Simulation summary

1. Tb4Ga2O9 (space group P2_1/c, no. 14): DFT-r2SCAN volume 14.1 Å³ per atom
2. Y2CS (space group R-3m, no. 166): DFT-r2SCAN volume 19.1 Å³ per atom
3. Pd5BH4 (space group C2/m, no. 12): DFT-r2SCAN volume 9.8 Å³ per atom
4. PrMoO3 (space group Pnma, no. 62): r2SCAN+U volume 13.3 Å³ per atom
5. Ni3PdO8 (space group R-3m, no. 166): DFT-r2SCAN volume 10.7 Å³ per atom
6. MgHfN2 (space group I4_1/amd, no. 141): DFT-HSE06 volume 11.2 Å³ per atom
7. ScTiN2 (space group Fd-3m, no. 227): DFT-r2SCAN volume 10.3 Å³ per atom
8. Li2TaO3 (space group Immm, no. 71): r2SCAN+rVV10 volume 9.0 Å³ per atom
9. VWFeCoSi2 (space group Pmc2_1, no. 26): DFT-PBEsol volume 12.0 Å³ per atom
10. Na3Cu9Hf4Ti2O18 (space group C222_1, no. 20), no spin: DFT-HSE06 volume 13.0 Å³ per atom
11. NiIr2Zn (space group I4/mmm): DFT-r2SCAN volume 13.2 Å³ per atom
12. CuTeBrCl4 (space group C2, no. 5): r2SCAN+U+rVV10 volume 25.9 Å³ per atom
13. Ba2In5Sn12 (space group Fd-3m): DFT-r2SCAN volume 36.6 Å³ per atom
14. OsIr2ZnGa2Ge2 (space group Pnn2, no. 34): DFT-r2SCAN volume 15.1 Å³ per atom
15. AlRhO3 (space group R-3): DFT-r2SCAN volume 9.6 Å³ per atom
16. Cu11Zn3GeS15 (space group P31m, no. 157): DFT-r2SCAN volume 17.7 Å³ per atom
17. Nd3ScBi5 (space group P6_3/mcm, no. 193): r2SCAN+rVV10 volume 29.2 Å³ per atom
18. CuFeSe2 (space group P-4m2): HSEsol volume 20.9 Å³ per atom [experimental value: CuFeSe2 (P-42c): volume = 21.12 Å³/atom (diffraction)]
19. MnAl3Sb3Se (space group Pmm2, no. 25): DFT-HSE06 volume 28.4 Å³ per atom
20. PbSe (space group I4_1/amd, no. 141): r2SCAN+rVV10 volume 28.9 Å³ per atom [experimental value: PbSe (Fm-3m): volume = 28.71 Å³/atom (diffraction)]
21. NbSbO5 (space group C2): DFT-HSE06 volume 11.8 Å³ per atom
22. half-Heusler HfCoBi (space group F-43m): DFT-r2SCAN volume 19.4 Å³ per atom
23. Be12SiB6 (space group Pmm2, no. 25): DFT-PBEsol volume 7.8 Å³ per atom
24. Ca2Lu3N4 (space group C2/m): DFT-r2SCAN volume 15.9 Å³ per atom
25. RbSnCl3 (space group Pnma): r2SCAN+rVV10 volume 29.0 Å³ per atom
26. Ba(IO3)2·H2O (space group P-1): DFT-r2SCAN volume 15.0 Å³ per atom [experimental value: volume = 14.71 Å³/atom (diffraction)]
27. AcTaO4 (space group Pnma): DFT-r2SCAN volume 14.2 Å³ per atom
28. GaAl(BO3)2 (space group P2/c, no. 13): DFT-r2SCAN volume 8.2 Å³ per atom
29. Rb4CaP (space group P4/nmm): DFT-r2SCAN volume 61.4 Å³ per atom
30. Sn2As3P (space group Imm2): DFT-HSE06 volume 27.8 Å³ per atom
31. Pt6AsS11 (space group P2/m, no. 10): DFT-r2SCAN volume 21.7 Å³ per atom
32. NaLi2Ga9Sn3P12 (space group P3m1): r2SCAN+rVV10 volume 21.4 Å³ per atom